Simulation summary

| formula | symmetry | case | method | remark | result | measured |
|---|---|---|---|---|---|---|
| Ru$_5$Pt | P$\bar{6}$m2 | $\mathrm{Cu_{Ru}}$ (site 3 of 3), under +1.5% of biaxial strain in the (0001) plane, 1 in 20 | r2SCAN | - | electronic DOS in a window of about ±0.4 eV centered on the Fermi energy 1.024 states/eV per atom | - |
| TiSSe | P63mc | sheet, 1 layer | LDA | - | valence band maximum below the vacuum level 6.4 eV | - |
| (001) rutile magnesium fluoride surface | P4$_2$/mnm | 10.7 Å film | HSE06+D3(BJ) | - | calculated direct band gap 8.053 eV | bulk MgF2 (P42/mnm): band gap = 12.2 eV |
| (100) NbTi surface | Cmmm | 9.7 Å film | PBE | - | electronic DOS in a window of about ±0.2 eV centered on the Fermi energy 1.430 states/eV per atom | - |
| Zr$_2$TiPtSi$_4$ | Pm | $\mathrm{Nb_{Zr}}$ (15-fold site), 25% Nb | PBE | - | a-axis length 5.260 Å; cell parameter along the b axis 3.821 Å; c 6.486 Å; ⟨d⟩ from the doped site to its 15 NNs 3.033 Å; ΔV$_{atom}$/V$_{atom}$ -1.223 % | - |
| MgZn3O4 | P3m1 | (11-20) surface, 8.1 Å film | SevenNet-l3i5 (machine-learned potential) | - | surface energy per unit area 1.0 J/m² | - |
| K$_4$HgAs$_2$ | R$\bar{3}$m | - | PBEsol | - | formation energy from the elements -0.4 eV atom⁻¹ | - |
| MgHfTiO$_5$ | Amm2 | - | LDA | doubtful: it includes the strain energy of another functional's geometry | formation energy from the elements -3.5 eV atom⁻¹ | - |
| (001) aluminium phosphate surface | P2$_1$ | 13.5 Å film | WC | - | electron affinity 3.3 eV | - |
| YScInN$_3$ | Imm2 | neutral $\mathrm{V_{Sc}}$, 30-atom cell | r2SCAN | - | highest spin magnetic moment among all atomic sites 0.269 Bohr magnetons | - |
| (10$\bar{1}$0) wurtzite cadmium selenide surface | P6$_3$mc | 11.2 Å film | PBEsol | - | valence band maximum below the vacuum level 5.7 eV | CdSe (P63mc): ionisation energy = 6.62 eV (photoemission) |
| (110) magnesium oxide surface | Fm$\bar{3}$m | 11.9 Å film | PBE | - | valence band maximum below the vacuum level 4.7 eV | MgO (Fm-3m): ionisation energy = 9.1 eV (UPS) |
| (010) SiGe$_2$N$_4$ surface | P2$_1$/m | 6.0 Å film | WC | - | calculated band gap 1.3 eV | - |
| (0001) ilmenite cadmium metastannate surface | - | 19.7 Å film | LDA | - | electron affinity 5.2 eV | - |
| Be$_2$MnCo | Fm$\bar{3}$m | - | PBEsol | - | a-axis length 5.247 Å | - |
| (110) zirconium silicate surface | F$\bar{4}$3m | 5.8 Å film | PBEsol | - | electron affinity 4.2 eV | - |
| TiMo$_3$S$_6$Se$_2$ | Cm | isolated sheet, 2 layers | LDA | doubtful | work function 5.9 eV | - |
| indium phosphide | - | slab cut parallel to the (110) plane, about 8 Å thick, with Sb for the outermost P | HSE06@PBE | - | valence band maximum below the vacuum level 4.6 eV | - |
| Pb2SnSe3 | P-3m1 | (11-20) surface, 4.3 Å film | PBEsol | - | calculated band gap 1.2 eV | Pb2SnSe3 (alloy, Fm-3m): band gap = 0.1 eV (film, doped, 2 K, infrared Landau-level magneto-spectroscopy) |
| MgAuGa | P$\bar{6}$2m | - | PBE | - | electronic DOS in a window of about ±0.4 eV centered on the Fermi energy 0.290 states/eV per atom | - |
| (001) MoPt2-type VPt$_2$ surface | Immm | 12.6 Å film | r2SCAN | - | electronic DOS in a window of about ±0.2 eV centered on the Fermi energy 1.117 states/eV per atom | - |
| TiNiSi$_2$ | P4/mmm | vanadium substitutional on Ti, 1 in 8 | PBEsol | - | electronic DOS in a window of about ±0.4 eV centered on the Fermi energy 0.532 states/eV per atom | - |
| (110) L10 CoNi surface | P4/mmm | 10.3 Å film | r2SCAN | - | electronic DOS in a window of about ±0.2 eV centered on the Fermi energy 0.844 states/eV per atom; spin polarisation in the vicinity of the Fermi level -61.61 %; highest spin magnetic moment among all atomic sites 2.085 Bohr magnetons | - |
| SnGeSb4Se8 | C2/m | sheet, 2 layers | HSE06 | - | calculated band gap 0.5 eV | - |
| ditantalum silicide | I4/mcm | - | PBE | - | electronic DOS in a window of about ±0.2 eV centered on the Fermi energy 0.565 states/eV per atom | - |
| ordered Hg$_{0.5}$Zn$_{0.5}$Se$_{0.5}$Te$_{0.5}$ | R3m | - | r2SCAN | - | atomic volume 29 Å3/atom | - |
| ordered PbHf$_{0.5}$Ti$_{0.5}$O$_3$ | I4mm | neutral $\mathrm{V_{O}}$ (next to 1 Ti), 30-atom cell, from the pure elements | SevenNet-0 (machine-learned potential) | doubtful | E$_f$ 4.9 eV | - |
| bismuth antimonide | P2$_1$/m | - | PBE | - | a-axis length 4.764 Å; cell parameter along the b axis 4.485 Å; c 6.541 Å; lattice angle β of the conventional cell 95.14 deg | - |
| ordered Mg$_{0.125}$Cd$_{0.125}$Zn$_{0.75}$O | Pm | - | HSE06+D3(BJ) | - | calculated band gap 2.3 eV | - |
| Hf3TaSe7Te | P3m1 | neutral Se vacancy (site 1 of 7), 36-atom cell, from the pure elements | SevenNet-l3i5 (machine-learned potential) | doubtful: it includes the strain energy of another functional's geometry | E$_f$ 2.8 eV | - |
| ordered Ge$_{0.5}$SiSn$_{0.5}$C | P3m1 | - | LDA | - | electronic DOS in a window of about ±0.4 eV centered on the Fermi energy 0.116 states/eV per atom | - |
| 3C-silicon carbide | F$\bar{4}$3m | $\mathrm{N_{C}}$, 1 in 27 | WC | doubtful | total spin moment per cell 0.210 Bohr magnetons; highest spin magnetic moment among all atomic sites 0.001 Bohr magnetons | - |